Computed values

The (010) surface of In3NPAs (Cm) (4.0 Å film) was studied in DFT (PBE), where its conduction band minimum below the vacuum level equals 3.76 eV.
Within HSE06@PBE, the (100) surface plane of tetragonal PbSbO2Br (I4mm, no. 107) (d_slab = 5.9 Å) is found to have a conduction band minimum below the vacuum level of 3.93 eV.
Within HSE06@PBE, the (11-20) surface plane of hexagonal AgAlO2 (P6_3/mmc, no. 194) (d_slab = 4.3 Å) is found to have a conduction band minimum below the vacuum level of 3.41 eV.
Within DFT (PBE), the (100) surface plane of orthorhombic ordered Ga0.8Al0.2P (Imm2, no. 44) (d_slab = 3.9 Å) is found to have a conduction band minimum below the vacuum level of 3.68 eV.
Within DFT (PBEsol), the (11-20) surface of AlInN2 (R3m) (6.6 Å film) is found to have a conduction band minimum below the vacuum level of 4.33 eV.
Within PBE+D3(BJ), the (110) surface of zinc-blende AlAs (F-43m) (10.1 Å film) is found to have a conduction band minimum below the vacuum level of 4.55 eV. When AlAs (zincblende, F-43m) is measured, the electron affinity is 3.5 eV (298 K).
Within DFT (PBEsol), the (100) surface plane of tetragonal Mg3F2Br4 (I4/mmm, no. 139) (d_slab = 11.6 Å) is found to have a conduction band minimum below the vacuum level of 3.84 eV.
Within DFT (PBEsol), the (100) surface plane of tetragonal ordered Ga0.2Al0.8As (I-4, no. 82) (d_slab = 4.5 Å) is found to have a conduction band minimum below the vacuum level of 4.61 eV.
Within HSE06@PBE, a sheet of In2Sb4Se6Te3 is found to have a conduction band minimum below the vacuum level of 5.02 eV.
The (010) surface of Ga2AlP3 (Imm2) (17.5 Å film) was studied in PBE+D3(BJ), where its conduction band minimum below the vacuum level equals 4.34 eV.
The (100) surface plane of orthorhombic Ga2AlSb3 (Imm2, no. 44) (d_slab = 8.7 Å) was studied in HSE06 hybrid DFT, where its conduction band minimum below the vacuum level equals 3.77 eV.
Within DFT (PBE), the (11-20) surface plane of CuPt-ordered InAs0.5Sb0.5 (d_slab = 4.5 Å) is found to have a conduction band minimum below the vacuum level of 3.40 eV.
The (010) surface of GeSi2C2Sn (Cm) (6.9 Å film) was studied in DFT (PBE), where its conduction band minimum below the vacuum level equals 4.42 eV.
A sheet of ordered CrSiTe2.5S0.5 was studied in DFT-LDA (remark: doubtful), where its conduction band minimum below the vacuum level equals 4.86 eV.
A sheet of monoclinic ordered W0.5Mo0.5SSe (Pm, no. 6) (number of layers: 2) was studied in DFT-LDA (remark: doubtful), where its conduction band minimum below the vacuum level equals 5.22 eV.
Within HSE06@PBE, the (110) surface plane of rock-salt NaCl (Fm-3m, no. 225) (d_slab = 15.8 Å) is found to have a conduction band minimum below the vacuum level of 1.59 eV. Experimentally, NaCl (Fm-3m) has an electron affinity of 0.8 eV (published photoelectric threshold minus luminescence-excitation gap).
The (110) surface plane of B3 AlP (d_slab = 3.9 Å) was studied in DFT (PBE), where its conduction band minimum below the vacuum level equals 3.74 eV.
Within DFT (PBE), the (001) surface plane of monoclinic TiGe2O6 (C2, no. 5) (d_slab = 5.8 Å) is found to have a conduction band minimum below the vacuum level of 4.62 eV.
The (10-10) surface of wurtzite AlN (P63mc) (10.8 Å film) was studied in HSE06@PBE, where its conduction band minimum below the vacuum level equals 2.69 eV. Experiment gives AlN (P63mc) an electron affinity of 1.9 eV.
A sheet of monoclinic ordered W0.75Mo0.25S1.5Se0.5 (Cm, no. 8) (1L) was studied in PBE+D3(BJ) (remark: doubtful), where its conduction band minimum below the vacuum level equals 4.03 eV.
Within PBE+D3(BJ), a sheet of AlOF (Pmmn) (3 layers) is found to have a conduction band minimum below the vacuum level of 2.35 eV.
The (11-20) surface of AlH3 (R-3c) (9.0 Å film) was studied in AM05, where its conduction band minimum below the vacuum level equals 4.64 eV.
The (11-20) surface plane of rhombohedral PbCdSe2 (R-3m, no. 166) (d_slab = 4.2 Å) was studied in DFT (PBEsol), where its conduction band minimum below the vacuum level equals 3.52 eV.
A sheet of monoclinic ordered Sb2Se1.5Te1.5 (P2/m, no. 10) (number of layers: 2) was studied in HSE03, where its conduction band minimum below the vacuum level equals 4.68 eV.
Within DFT (PBE), the (100) surface plane of monoclinic NaCuO2 (C2/m, no. 12) (d_slab = 11.5 Å) is found to have a conduction band minimum below the vacuum level of 5.15 eV.
Within PBE+rVV10L, a sheet of monoclinic ordered In0.5Ga0.5S0.25Se0.75 (Cm, no. 8) (number of layers: 2) (remark: doubtful) is found to have a conduction band minimum below the vacuum level of 4.80 eV.
Within HSE06 hybrid DFT, a sheet of PtTe2 is found to have a conduction band minimum below the vacuum level of 3.94 eV.
The (11-20) surface plane of trigonal ordered Cd0.5Zn0.5S (P3m1, no. 156) (d_slab = 5.9 Å) was studied in HSE06@PBE, where its conduction band minimum below the vacuum level equals 3.51 eV.
Within r2SCAN meta-GGA, the (110) surface plane of TiO2(B) (C2/m, no. 12) (d_slab = 10.6 Å) is found to have a conduction band minimum below the vacuum level of 4.42 eV. Experimentally, TiO2 (phase not stated) has an electron affinity of 4.8 eV (single crystal, (110) face, derived from measured work function minus bulk Fermi level depth, UPS and conductivity).
The (11-20) surface plane of rhombohedral ordered Ge0.75Si0.25 (R3m, no. 160) (slab thickness 7.9 Å, H-passivated) was studied in MS2, where its conduction band minimum below the vacuum level equals 3.24 eV.
The (001) surface plane of rock-salt RbCl (Fm-3m, no. 225) (d_slab = 9.8 Å) was studied in DFT (PBEsol), where its conduction band minimum below the vacuum level equals 1.25 eV. Experiment gives RbCl (Fm-3m) an electron affinity of 0.5 eV (film, photoelectric yield with synchrotron radiation).
The (11-20) surface plane of rhombohedral InBP2 (R3m, no. 160) (d_slab = 7.4 Å) was studied in revPBE+D3(BJ), where its conduction band minimum below the vacuum level equals 4.28 eV.